Calculated properties

| crystal | symmetry | case | method | remark | result | lab value |
|---|---|---|---|---|---|---|
| Nb | Im-3m | Ta substituting for Nb, 1 in 32 | LDA | - | electronic density of states near the Fermi level (within about 0.4 eV) 1.387 states/eV per atom | - |
| (010) ordered Hf0.5Zr0.5O2 surface | Pc | thickness t = 5.0 Å | HSE06@PBE | - | calculated energy band gap 5.19 eV | - |
| (11-20) MgCdZnTe3 surface | P3m1 | thickness t = 9.1 Å | PBE | - | mean NN distance 2.719 Å; distance between the top and bottom atomic planes of the slab 7.583 Å; shortest interatomic contact 2.616 Å | - |
| AlBAs2 | - | (11-20) film, about 9 Å thick ({110} on the underlying cubic axes), with P for the outermost As | LAK | - | E_vac − E_CBM 4.46 eV | - |
| NaP2BiSe6 | P21 | - | PET-OMat-S (machine-learned potential) | - | atomic volume 26.9 Å³/atom | - |
| rhombohedral Bi2Se3 | - | - | SevenNet-l3i5+D3(BJ) (machine-learned potential) | - | atomic volume 28.3 Å³/atom | volume = 28.38 Å³/atom (diffraction) |
| marcasite-type RuAs2 | Pnnm | Co substituting for Ru, 1 in 8 | PBEsol | - | a-axis lattice constant 5.406 Å; lattice parameter b 6.139 Å; c-axis length 2.967 Å; mean distance between the dopant and its 6 nearest neighbours 2.395 Å; relative change in volume per atom -1.002 % | - |
| hexagonal-diamond Ge | P63/mmc | (0001) surface, 10.1 Å film, hydrogen-capped | PBE | - | excess energy per unit surface area vs. the bulk and free H2 molecules 0.282 J/m2 | - |
| anti-Ruddlesden–Popper Ca4As2O | I4/mmm | - | r2SCAN+rVV10 | - | atomic volume 22.4 Å³/atom | - |
| (110) MnAu4 surface | I4/m | thickness t = 4.6 Å | PBEsol | - | total magnetic moment per atom 0.84 μB/atom | - |
| cubic perovskite BaZrO3 | - | neutral antisite Ba on the Zr sublattice, vs. pure elements, 35 atoms/cell | SevenNet-l3i5 (machine-learned potential) | - | E_f 8.96 eV | - |
| Cs2GeCl6 | Fm-3m | neutral Ge vacancy, 36-atom cell | PBEsol | - | avg. 1NN radial relaxation around the defect (+ outward, − inward) -0.049 Å; maximum host-atom displacement 0.715 Å | - |
| TaWSe4 | C2/m | two-dimensional structure, 1 layer thick | PBE+D3(BJ) | - | electronic density of states near the Fermi level (within about 0.2 eV) 0.566 states/eV per atom | - |
| MoRuAl4 | Cmmm | - | PBE | - | electronic density of states near the Fermi level (within about 0.2 eV) 0.924 states/eV per atom; Voigt–Reuss–Hill shear modulus 40.78 GPa; modulus of elasticity (Hill average) 112.1 GPa; VRH Poisson's ratio 0.375; longitudinal sound velocity v_l (polycrystalline) 5.964 km s⁻¹; aggregate shear-wave velocity V_S 2.670 km s⁻¹ | - |
| TaSiC2 | P3m1 | As dopant on a C site (next to 3 Si and 1 Ta), 25% As doping | PBEsol | - | electronic density of states near the Fermi level (within about 0.4 eV) 0.318 states/eV per atom | - |
| (110) ordered W0.5Mo0.5GeSi surface | P4mm | thickness t = 7.0 Å | PBE | - | surface energy σ 1.90 J/m2 | - |
| GaSc3O6 | R-3 | Cd substituting for Sc (site 1 of 2), 1 in 12 | PET-OMat-S (machine-learned potential) | - | substitution energy E_sub 7.28 eV | - |
| HfMoN2 | P-6m2 | Zr dopant on a Hf site, 11.1% Zr doping | PBEsol | - | a-axis lattice constant 2.976 Å; c-axis length 5.503 Å; mean distance between the dopant and its 6 nearest neighbours 2.275 Å; relative change in volume per atom 0.177 % | - |
| anatase TiO2 | I41/amd | N substituting for O, under +2.4% of biaxial strain in the (001) plane, 25% N | PBE | - | calculated width of the largest electronic gap close to E_F 0.775 eV; calculated gap between the highest occupied and lowest unoccupied levels 0.000 eV | undoped TiO2 (anatase, I41/amd): band gap = 3.2 eV (bulk value) |
| Ag3Sn | Pmmn | - | LDA | - | electronic density of states near the Fermi level (within about 0.2 eV) 0.271 states/eV per atom | - |
| (11-20) NiAs-type CrSb surface | - | thickness t = 8.0 Å | PBEsol | doubtful: it includes the strain energy of another functional's geometry | surface energy σ 1.21 J/m2 | - |
| (110) B19 MoIr surface | - | thickness t = 10.6 Å | PBEsol | - | electronic density of states near the Fermi level (within about 0.2 eV) 0.888 states/eV per atom | - |
| α-PtO2 | P-3m1 | two-dimensional structure, 4-layer | HSE06@PBE | - | calculated lowest direct bandgap 3.503 eV | - |
| (100) YTaO4 surface | P21 | thickness t = 15.5 Å | HSE06@PBE | - | calculated lowest direct bandgap 4.888 eV | bulk YTaO4 (C2/c): band gap = 5.0 eV (transmittance) |